Calculated properties

Calculations on MoN2Nb (No. 164) with DFT-r2SCAN yield an atomic volume of 10.4 Å3/atom.
With r2SCAN+D3(BJ), we obtain for CO2-III (Cmce) (at 2 GPa) an atomic volume of 12.2 Å3/atom. Measurements on CO2 (Pa-3) at ambient pressure find a volume of 14.82 Å³/atom (150 K, diffraction).
With SevenNet-l3i5 (machine-learned potential), we obtain for CFSr (No. 12) an atomic volume of 18.5 Å3/atom.
With PET-OMat-S+D3(BJ) (machine-learned potential), we obtain for CI4 (No. 121) an atomic volume of 36.0 Å3/atom.
With MACE-MPA-0 (machine-learned potential), we obtain for Ba5YN6 (C2/m) an atomic volume of 21.7 Å3/atom.
With DFT-HSE06, we obtain for SrMgO4 (C2) (+0.5% biaxial strain in the (100) plane) an atomic volume of 12.4 Å3/atom.
Calculations on Cu3Mo2Pt6W (No. 65) (-2% (001) biaxial strain) with EAM (force field) yield an atomic volume of 14.4 Å3/atom.
Calculations on CrIn12 (No. 204) with DFT-HSE06 (remark: not the ground state) yield an atomic volume of 25.5 Å3/atom.
With HSE12s+SOC, we obtain for Ba10N4S3Se (No. 1) an atomic volume of 30.8 Å3/atom.
Calculations on AlBPSb (Pm) (-3% biaxial strain in the (001) plane) with N12 yield an atomic volume of 17.9 Å3/atom.
With DFT-PBEsol, we obtain for Cu2GeHgSTe3 (No. 8) an atomic volume of 25.7 Å3/atom.
Calculations on Ga2SSe2 (No. 9) with optB88-vdW yield an atomic volume of 25.0 Å3/atom.
Calculations on Hf12STe3 (No. 1) (+1.2% (001) biaxial strain) with DFT-PBEsol yield an atomic volume of 21.0 Å3/atom.
Calculations on NiPdRu2Si2 (No. 123) with rMS-RPBEl yield an atomic volume of 12.7 Å3/atom.
With DFT-r2SCAN, we obtain for AsGe2La4Ni4P (No. 44) (+1.6% axial strain in the [010] direction) an atomic volume of 20.7 Å3/atom.
With mBEEF, we obtain for IrPSi (No. 31) (-0.75% (010) biaxial strain) an atomic volume of 14.6 Å3/atom.
With AM05, we obtain for LiS2TlZn (No. 119) an atomic volume of 20.2 Å3/atom.
Calculations on Br2Hg (No. 36) (under 1.5 GPa) with rev-vdW-DF2 yield an atomic volume of 29.4 Å3/atom. As measured, Br2Hg (Cmc21) at ambient pressure has a volume of 32.73 Å³/atom (diffraction).
Calculations on AlPt2Ti (No. 225) with DFT-PBEsol yield an atomic volume of 15.0 Å3/atom.
Calculations on Ge2Si (No. 180) with DFT-r2SCAN yield an atomic volume of 17.8 Å3/atom.
Calculations on InN4ScY2 (No. 65) with DFT (LDA) yield an atomic volume of 12.8 Å3/atom.
Calculations on Nb3V (Cmcm) with DFT-PBEsol yield an atomic volume of 16.4 Å3/atom.
With PET-MAD-S 1.6 (machine-learned potential), we obtain for famatinite (Cu3S4Sb) an atomic volume of 19.4 Å3/atom. As measured, it has a volume of 19.49 Å³/atom (diffraction).
Calculations on Ag2Au2BaMg6 (No. 38) with DFT-PBEsol yield an atomic volume of 21.7 Å3/atom.